DFT results

## Sn2SiGeO8 in Cmmm, at 8 GPa
DFT-PBEsol results
theoretical minimum direct band gap: 1.813 eV

## BST50 in Amm2
RPBE results
theoretical minimum direct band gap: 2.604 eV
measured: BaSrTi2O6 (alloy, Pm-3m): smallest direct gap = 3.96 eV (film, optical transmittance)

## Ca2TiSiO6 in Fm-3m
DFT-HSE06 results
theoretical minimum direct band gap: 4.076 eV

## 2H-tungsten diselenide, -1.5% biaxial strain in the (0001) plane
GW (G0W0 from PBE) results
theoretical minimum direct band gap: 2.155 eV
measured: unstrained WSe2 (P63/mmc): smallest direct gap = 1.69 eV (0 K, reflectance of the A exciton)

## KH2PO3Te in Cm, +1.2% uniaxial strain along [010]
HSE06@PBE results
theoretical minimum direct band gap: 4.143 eV

## ScAsSe2Te in R3m, on the lattice of ScSbSe2Te
B3LYP results
theoretical minimum direct band gap: 0.986 eV

## CsLuTi2O6 in Amm2
DFT-HSE06 results
theoretical minimum direct band gap: 4.837 eV

## Mg5Zn3O8 in R3m, -2.25% biaxial strain in the (0001) plane
r2SCANh+D4 results
theoretical minimum direct band gap: 4.150 eV